Simulation summary

With r2SCAN, we obtain for calcium titanate-type magnesium aluminium oxide (-0.5% strain applied along the [001] axis) a lattice constant a of 2.778 Å, a unit-cell parameter b of 9.182 Å, a length of lattice vector c of 9.325 Å, a theoretical density of 3.973 g/cm^3, a mean NN distance of 1.897 Å and a shortest Mg–neighbor distance in the first coordination shell of 2.016 Å. As measured, MgAl2O4 (Cmcm) has a = 2.79, b = 9.213, c = 9.397 Å (single crystal, single-crystal X-ray diffraction, on the paper's own axes). As measured, unstrained MgAl2O4 (spinel, Fd-3m) has a density of 3.578 g/cm³ (298 K).
With HSE06, we obtain for tetragonal CdZn3Se4 (P-4m2) (biaxially strained by -1.5% in the (110) plane) a lattice constant a of 4.103 Å, a length of lattice vector c of 11.52 Å, a theoretical density of 5.351 g/cm^3, a mean NN distance of 2.488 Å, a shortest Se–neighbor distance in the first coordination shell of 2.466 Å and a distance from selenium to the furthest atom in its first coordination sphere of 2.624 Å.
With r2SCAN+rVV10, we obtain for HgSnSe (Cmme) a lattice constant a of 5.912 Å, a unit-cell parameter b of 6.007 Å, a length of lattice vector c of 8.952 Å, a theoretical density of 8.322 g/cm^3, a mean NN distance of 2.827 Å and a shortest Hg–neighbor distance in the first coordination shell of 2.956 Å.
Calculations on monoclinic CaGe2O5 with r2SCAN yield a lattice constant a of 6.558 Å, a unit-cell parameter b of 8.787 Å, a length of lattice vector c of 6.887 Å, a theoretical density of 4.832 g/cm^3, a mean NN distance of 1.837 Å and a lattice parameter β (conventional cell) of 113.2 deg. Experimentally, CaGe2O5 (phase not stated) has a density of 4.86 g/cm³.